Calculated properties

PET-OMat-S (machine-learned potential) gives K2AgTaS4(010) (Fddd) (10.1 Å film) a surface energy γ of 0.20 J m-2. SevenNet-0+D3(BJ) (machine-learned potential) predicts that gamma-AlH3(010) (3.7 Å film) has a surface energy γ of 0.50 J m-2. r2SCAN+D3(BJ) gives a (10-10) slab of GaN (about 11 Å thick, with In for the outermost Ga) a calculated E_g of 0.63 eV. DFT (LDA) predicts that a v_{S}^{×} center (next to 1 Mg and 3 Sc) in Sc4MgZnS8 (F-43m) (28-atom cell) (remark: doubtful) has a M_tot per cell of 0.103 μB and a largest local magnetic moment (spin contribution) of 0.035 μB. DFT-PBE predicts that ordered Hf0.5Ti0.5C(11-20) (R-3m) (9.4 Å film) has a workfunction of 3.58 eV. PBE+D3(BJ) gives a (110) slab of sphalerite (ZnS) (5.7 Å film) a surface energy γ of 0.71 J m-2. DFT-PBE predicts that VO2 (Pnma) has an average volume per atom of 16.1 A^3/atom. In the lab, VO2 (P21/c) shows a volume of 9.84 Å³/atom (diffraction). DFT-PBEsol predicts that a Zr_{Ta} center in ScTaC2 (R-3m) (1 in 7) has a D(E) averaged from about 0.4 eV below to about 0.4 eV above E_F of 0.183 states/eV per atom. RPBE gives Mg2Cd2Se3Te(11-20) (P3m1) (4.4 Å film) (remark: doubtful: it includes the strain energy of another functional's geometry) a surface energy γ of 0.20 J m-2. PBE+D3 gives Zn2Al3(010) (Immm) (7.1 Å film) a D(E) averaged from about 0.2 eV below to about 0.2 eV above E_F of 0.468 states/eV per atom. RPBE gives a (001) slab of CaO (about 14 Å thick, with Sr for the outermost Ca) a conduction band minimum below the vacuum level of 1.07 eV. Stillinger-Weber (force field) predicts that CdHgZn2Se4 (Pm) has an average volume per atom of 25.2 A^3/atom. DFT-PBEsol predicts that AlNbO4 (Pnc2) (remark: without LO-TO splitting) has a maximum zone-center phonon frequency (no LO-TO splitting) of 865 cm-1. MACE-MPA-0+D3(BJ) (machine-learned potential) predicts that AlIn2Ga3N6 (Cm) has an average volume per atom of 12.5 A^3/atom. rev-vdW-DF2 predicts that an isolated sheet of PdTaNbS6 (Cm) (2 layers) has a workfunction of 5.78 eV. PBE+D3(BJ) predicts that ordered W0.5Mo0.5Se2 (Pmmn) has an a-axis length of 3.280 angstrom, a b-axis lattice constant of 12.76 angstrom, a lattice parameter c of 5.682 angstrom, a density ρ of 8.321 g cm⁻³, a mean nearest-neighbour distance of 2.531 angstrom and an average spacing between neighboring layers of 6.378 angstrom. DFT-PBE predicts that a neutral Nb vacancy in TaNbO5 (Pmm2) (28-atom cell) has a mean outward relaxation of the nearest neighbours around the defect of -0.133 angstrom and a maximum host-atom displacement of 1.294 angstrom. DFT-r2SCAN gives rock-salt TiC(001) (10.7 Å film) a D(E) averaged from about 0.2 eV below to about 0.2 eV above E_F of 0.137 states/eV per atom. DFT-PBEsol gives CdIn(010) (Cmmm) (18.9 Å film) (remark: doubtful) an electronic density of states at the Fermi level N(E_F) of 0.434 states/eV per atom. EAM (force field) predicts that AgCu (P3m1) has a K_0 of 139 GPa. PBEsol+D3 predicts that ordered In0.5Al0.5N(11-20) (P3m1) (5.0 Å film) has a conduction band minimum below the vacuum level of 4.38 eV. optB86b-vdW predicts that L12 MnPt3 (Pm-3m) (remark: doubtful: it includes the strain energy of another functional's geometry) has a ΔE_f of -0.31 eV atom⁻¹. PET-OMAD-S (machine-learned potential) predicts that In3PAsSb (P3m1) (remark: without LO-TO splitting) has a maximum zone-center phonon frequency (no LO-TO splitting) of 301 cm-1. DFT-PBEsol predicts that an isolated sheet of GaS has an ionization potential (IP) of 6.27 eV. DFT (LDA) gives Sn4GeS3Te2(010) (R3m) (8.3 Å film) (remark: doubtful: it includes the strain energy of another functional's geometry) a surface energy γ of 0.33 J m-2. PET-OMat-S (machine-learned potential) predicts that WMoVS6 (Cm) (remark: doubtful: it includes the strain energy of another functional's geometry) has a ΔE_f of -0.86 eV atom⁻¹. PET-OMAD-S (machine-learned potential) predicts that NbMo2CN2(11-20) (P3m1) (7.3 Å film) has a surface energy γ of 2.73 J m-2. DFT (LDA) predicts that a v_{P}^{×} center in B2NP (R3m) (52-atom cell) has a calculated maximum bandgap in the neighbourhood of the Fermi energy of 0.620 eV and a calculated energy gap between occupied and unoccupied states of 0.620 eV. RPBE predicts that F substituting for O (site 2 of 3) in MgZn5O6 (P31m) (1 in 18) (remark: doubtful: it includes the strain energy of another functional's geometry) has a ΔE_sub of -0.13 eV. DFT-r2SCAN predicts that a v_{Ti}^{×} center in TiPdGe (P31m) (27-atom cell, from the pure elements) has a defect formation enthalpy ΔH_f of 2.38 eV. DFT-PBEsol gives Al3GaAs3Sb (Pm) a ΔE_f of -0.31 eV atom⁻¹. DFT-r2SCAN gives SiGe3 (Cm) an enthalpy of mixing ΔH_mix with respect to pure C2/m silicon and C2/m germanium of 1.515 meV/atom.